## hexagonal ReB2 [P63/mmc]
r2SCAN results
lattice constant a: 2.907 Å
lattice constant c: 7.471 Å
density: 12.62 g/cm³
mean distance to the nearest neighbour: 1.959 Å
shortest distance from Re to its first shell of neighbours: 2.226 Å
longest distance from Re to its first shell of neighbours: 2.257 Å
measured: a = 2.9, c = 7.478 Å (hexagonal, powder), density 12.7 g/cm³

## orthorhombic Pb2SnTiO6 [Amm2]
PBEsol results
calculated smallest direct gap: 2.203 eV

## hexagonal B2NAs [P-6m2], in the unit cell of B2NP
LDA results
density of states within about 0.2 eV of the Fermi level: 0.003 states/eV per atom

## Ti2PdPtSi4 [Pm], on the lattice of Ti2PdNiSi4
MS2 results
remark: doubtful
density of states within about 0.2 eV of the Fermi level: 0.216 states/eV per atom

## ScSbSeTe2, two-dimensional (2D) nanosheet, -1% uniaxial strain along the shortest lattice vector
PBE results
energy relative to the unstrained cell: 0.608 meV/atom
uniaxial stress, positive in tension: -0.624 N/m

## Ti5W3C4 [R3m], +1% biaxial strain in the (0001) plane
PET-MAD-S 1.6 (machine-learned potential) results
energy relative to the unstrained cell: 2.989 meV/atom
mean in-plane stress, positive in tension: 3.709 GPa

## diamond-cubic Ge [Fd-3m]
GFN1-xTB (tight binding) results
volume: 24 Å³ per atom
measured: volume 22.64 Å³/atom (298 K, diffraction)

## orthorhombic Nb3N5 [Cmcm], +2.4% [100] uniaxial strain
CHGNet 0.3.0 (machine-learned potential) results
energy relative to the unstrained cell: 4.004 meV/atom
uniaxial stress, positive in tension: 4.128 GPa